With PBEsol, we obtain for antifluorite Mg2Sn (Fm-3m) an electronic DOS in a window of about ±0.2 eV centered on the Fermi energy of 0.077 states/eV per atom.
With LDA, we obtain for Na6GeSe (P-6m2) an electronic DOS in a window of about ±0.2 eV centered on the Fermi energy of 0.272 states/eV per atom.
With PBE, we obtain for hexagonal delafossite CuScO2 (remark: without LO-TO splitting) a maximum zone-center phonon frequency (no LO-TO splitting) of 711 cm^-1.
With HSE06@PBE, we obtain for KBe2BO3F2 (R32) (at 20 GPa) a theoretical bandgap energy of 10.53 eV. As measured, KBe2BO3F2 (R32) at ambient pressure has an optical gap of 8.43 eV (UV absorption edge).
Calculations on HfZr2TiN4 (P2/m) (+1.2% equibiaxial strain in (001)) with PET-OMAD-S (machine-learned potential) yield a V/N of 11.2 Å³/atom.
With PBE+D3(BJ), we obtain for AgAuBr2 (P3m1) (at 1.5 GPa) a volume strain εV of -5.533 %.
Calculations on orthorhombic La2TiO5 (-2% equibiaxial strain in (001)) with PBEsol yield a theoretical Eg (direct) of 3.566 eV.
Calculations on Ca2CuO2Cl2 (I4/mmm) (+2.4% equibiaxial strain in (001)) with PET-OMAD-S (machine-learned potential) yield an E_strain of 10.49 meV per atom and a mean in-plane stress σ∥ (positive = tensile) of 4.356 GPa.
Calculations on Sn2Te3S (Cm) (+3% equibiaxial strain in (010)) with r2SCAN+D3(BJ) yield an electronic DOS in a window of about ±0.4 eV centered on the Fermi energy of 0.313 states/eV per atom and a mean in-plane stress σ∥ (positive = tensile) of 1.227 GPa.
Calculations on scheelite-type AgTcO4 (uniaxially strained by +1% along [001]) with PBEsol (remark: doubtful) yield a directional harmonic mean hole mass ⟨1/mh*⟩⁻¹ of 1.978 m_e.
Calculations on rutile TiO2 (P42/mnm) (+4.5% shear strain between [001] and [100]) with HSE03 yield a theoretical Eg (direct) of 3.073 eV. Experimentally, unstrained TiO2 (rutile, P42/mnm) has a smallest direct gap of 3.2 eV.
With PBE0@PBE, we obtain for LiAgClBr (P4/mmm) (+1.2% biaxial strain in the (100) plane) a theoretical Eg (direct) of 5.031 eV.
With HSE06@PBE, we obtain for WMoS2Se2 (P-6m2) a theoretical bandgap energy of 1.26 eV. In the lab, WMoS2Se2 (alloy, P63/mmc) shows an optical gap of 1.74 eV (nanostructure, UV-Vis absorbance).
With PBE+D3(BJ), we obtain for CdZnSi (P-6m2) (at 12 GPa) an electronic DOS in a window of about ±0.2 eV centered on the Fermi energy of 0.326 states/eV per atom.
Calculations on CoAgCu3 (I4mm) (+1.6% equibiaxial strain in (001)) with PBEsol yield an electronic DOS in a window of about ±0.2 eV centered on the Fermi energy of 0.726 states/eV per atom, a spin polarisation of the electronic states near the Fermi level of -62.24 %, a highest spin moment of any atom of 1.534 μB, an E_strain of 2.385 meV per atom and a mean in-plane stress σ∥ (positive = tensile) of 1.724 GPa.
Calculations on a sheet of PbO with HSE06 yield a theoretical bandgap energy of 3.52 eV.
With PBE, we obtain for Hf2AgCd (P4mm) (+3% equibiaxial strain in (001)) a V/N of 21.2 Å³/atom.
With PBEsol, we obtain for FeCoNi2B2 (Fmm2) (uniaxially strained by -2.4% along [010]) an electronic DOS in a window of about ±0.2 eV centered on the Fermi energy of 0.952 states/eV per atom, a spin polarisation of the electronic states near the Fermi level of -35.23 %, a highest spin moment of any atom of 1.601 μB, an E_strain of 4.355 meV per atom and a uniaxial stress (tension positive) of -7.207 GPa.
With WC, we obtain for a sheet of Fe2STe (+4.8% uniaxial strain in its plane, at right angles to a shortest lattice vector) an electronic DOS in a window of about ±0.2 eV centered on the Fermi energy of 0.680 states/eV per atom.
With PBE, we obtain for BaSrZrTiO6 (F-43m) (-1% biaxial strain in the (001) plane) an E_strain of 2.940 meV per atom and a mean in-plane stress σ∥ (positive = tensile) of -3.524 GPa.
With LDA, we obtain for TiSnS4 (P-3m1) (-1.6% equibiaxial strain in (0001)) an E_strain of 5.873 meV per atom and a mean in-plane stress σ∥ (positive = tensile) of -3.029 GPa.
Calculations on tetragonal WSi2 (I4/mmm) (-2.4% biaxial strain in the (001) plane) with PBE yield a V/N of 13.1 Å³/atom. When unstrained WSi2 (I4/mmm) is measured, the volume is 13.48 Å³/atom (diffraction).
Calculations on In3AlN4 (Pm) with HSE06@PBE yield a theoretical Eg (direct) of 1.202 eV.
With PBE+D3(BJ), we obtain for ReSTe (P-3m1) a V/N of 20.0 Å³/atom. Experiment gives ReSTe (F-43m) a volume of 21.11 Å³/atom (296 K, diffraction).
With RPBE, we obtain for Hf2ZrO6 (P-3m1) a theoretical bandgap energy of 3.54 eV.
Calculations on InGa4As2Sb3 (R3m) with PBEsol yield an enthalpy of formation of -0.16 eV atom⁻¹.
With SevenNet-l3i5 (machine-learned potential), we obtain for WMoO6 (Pmm2) (uniaxially strained by +1.5% along [001]) a V/N of 14.7 Å³/atom.
With PBE, we obtain for half-Heusler TiNiSi a crystal density of 5.158 g/cm3, a mean nearest-neighbor separation of 2.415 Å, an a-axis lattice constant of 5.576 Å and a mean bond length between the Ti site and its 4 nearest neighbours of 2.415 Å.
Calculations on zircon-type LaVO4 with HSE06 yield a theoretical Eg (direct) of 4.534 eV.
Calculations on SnMgSeTe (P3m1) (on the lattice of PbMgSeTe) with PBE0@PBE yield a theoretical bandgap energy of 1.41 eV.
With PBEsol, we obtain for CsKGe2Cl6 (P4/mmm) a theoretical bandgap energy of 0.53 eV.
With PBE, we obtain for Si2GeO6 (C2) (-1.5% equibiaxial strain in (001)) a V/N of 13.3 Å³/atom.